[RPBE] BYNO [Fm-3m]: calculated band gap = 2.88 eV; vs experiment: band gap = 3.8 eV (powder, diffuse reflectance)
[PBE+D3(BJ)] BaCl2F2Sr [Imma], -0.5% uniaxial strain along [010]: calculated band gap = 5.64 eV
[DFT (PBEsol)] tantalum nitride [P63/mmc], on the lattice of HfN (remark: doubtful): avg. Fermi velocity v_F = 5.279 10⁵ m/s
[DFT (PBE)] CrSe2V [C2/m], -1% biaxial strain in the (001) plane: lattice parameter along the a axis = 6.175 Å, b lattice parameter = 3.827 Å, c-axis length = 6.068 Å, theoretical density = 6.045 g/cm^3, average nearest-neighbor distance = 2.572 Å, distance from selenium to the closest atom in its first coordination shell = 2.561 Å
[DFT (PBEsol)] Al4As3Sb [Cm], +1% biaxial strain in the (010) plane, other dimensions held: electron band mass = 0.09 m₀
[DFT (PBEsol)] MgCdScGa3O8 [R3m]: theoretical density = 5.412 g/cm^3, average nearest-neighbor distance = 2.015 Å, lattice parameter along the a axis = 6.050 Å, c-axis length = 15.07 Å, average nearest-neighbor distance at the 6-coordinate Sc site = 2.099 Å
[DFT (PBE)] B2SiV5 [I4/mcm], +2% uniaxial strain along [110], other dimensions held: N(E) within ~0.4 eV of E_F = 0.471 states/eV per atom, E(ε) − E(0) = 6.092 meV atom⁻¹, uniaxial stress (tension positive) = 8.450 GPa
[DFT (LDA)] AlCoTi2 [R3m]: magnetic moment = 0.01 μB per atom
[HSE06+D3(BJ)-ATM] S8TiZr3 [Amm2]: calculated lowest direct bandgap = 1.329 eV
[HSE03] AgKNa4Sb2 [R-3m]: calculated band gap = 0.92 eV
[PET-OMat-S+D3(BJ) (machine-learned potential)] CuAlCl2Br2 [Cm], -2% uniaxial strain along [010]: V/N = 22.8 A^3/atom
[rVV10] B2NP [P-3m1]: V/N = 11.0 A^3/atom
[DFT (PBE)] CGe3Si3Zr [R3m]: N(E) within ~0.2 eV of E_F = 0.315 states/eV per atom
[DFT (LDA)] ClPW [P-6m2], on the lattice of WPBr: N(E) within ~0.2 eV of E_F = 0.868 states/eV per atom
[MACE-MPA-0 (machine-learned potential)] cubic perovskite barium titanate: Voigt–Reuss–Hill shear modulus = 104.8 GPa, isotropic Young's modulus in the Voigt–Reuss–Hill (VRH) scheme = 261.5 GPa, C11 = 285.3 GPa, C12 = 115.9 GPa, C44 = 120.9 GPa; vs experiment: Young's modulus = 120 GPa (cubic, ceramic, above Tc), C11 = 214 GPa (cubic), C12 = 140 GPa (cubic), C44 = 108 GPa (cubic, single crystal, paraelectric phase); BaTiO3 (tetragonal, P4mm): shear modulus = 67 GPa (polycrystal, 293 K, isotropic average from single-crystal data)
[DFT (PBE)] hafnium silicate [Pmn21]: calculated band gap = 3.03 eV; vs experiment: HfSiO4 (amorphous): band gap = 6.0 eV